crystal, space group, case, functional, remark, static k value, lab value
gamma-H2Mg, #60, relaxed from the Pbcn phase, DFT (r2SCAN), -, 9.9, -
CNTh, #12, -2% (100) biaxial strain, DFT (r2SCAN), -, 19.1, -
cubic BaZrO3, Pm-3m, +0.5% uniaxial strain along [111], DFT (PBE), doubtful, 67.4, "unstrained BaZrO3 (cubic perovskite, Pm-3m): static permittivity = 43"
Ge2LiN3, #36, -, DFT (PBEsol), -, 9.6, -
spinel N4Zr3, -, -, DFT (PBE), doubtful, 151.5, "N4Zr3 (amorphous): static permittivity = 36 (film, grown by atomic layer deposition)"
GeHfO4, #65, -, DFT (LDA), -, 19.3, -
AlSb, #216, uniaxial strain ε = +1.5% along [001], DFT (PBEsol), -, 13.4, unstrained AlSb (F-43m): static permittivity = 12.04
Ge5Si9, R3m, -, DFT (PBE), doubtful, 14.6, -
Al2AsP, #160, -, DFT (PBE), -, 10.9, -
BN, F-43m, "+2% biaxial strain in the (001) plane, other dimensions held", DFT (PBE), -, 7.2, "unstrained BN (cubic, F-43m): static permittivity = 7.1 (300 K, IR reflectivity)"
anatase O2Ti, #141, "+1% strain along [110], no Poisson relaxation", DFT (PBE), -, 70.6, "unstrained O2Ti (anatase, I41/amd): static permittivity = 31 (298 K, at 1 MHz)"
WMoS4, P-6m2, -1% biaxial strain in the (0001) plane, PBE+D3(BJ), -, 12.2, -
γ-AlHO2, #36, -0.8% (010) biaxial strain, PBE+D3(BJ), -, 7.6, -
CdMgSe2, #156, -, DFT (PBE), -, 9.0, -
MgO2Zn, #166, -4.5% (0001) biaxial strain, PBEsol+U, -, 13.1, -
InN2Sc, #166, under 4 GPa, DFT (r2SCAN), -, 36.3, -
AlGaN3Y, #8, uniaxial strain ε = +1.5% along [100], DFT (PBE), -, 13.7, -
beta-Si3N4, P63/m, -, DFT (PBE), -, 8.1, "static permittivity = 7.9 (ceramic, hot-pressed, at 10 GHz)"
Ti2N2O, Cmc21, on the lattice of Ge2N2O, DFT (PBEsol), -, 12.2, -
Ga3InS2Se2, #156, under 1.5 GPa, PBE+D3(BJ), doubtful, 10.1, -
fluorite-type SrCl2, Fm-3m, -, DFT (PBE), -, 8.5, static permittivity = 9.19 (298 K)
cubic BSb, -, -, DFT (PBEsol), -, 11.9, -
rutile HfO2, P42/mnm, -2% uniaxial strain along [100], DFT (PBEsol), -, 26.0, unstrained HfO2 (phase not stated): static permittivity = 25 (bulk value)
GaAlP2, Pmn21, +1.5% biaxial strain in the (001) plane, DFT (PBEsol), doubtful, 11.7, -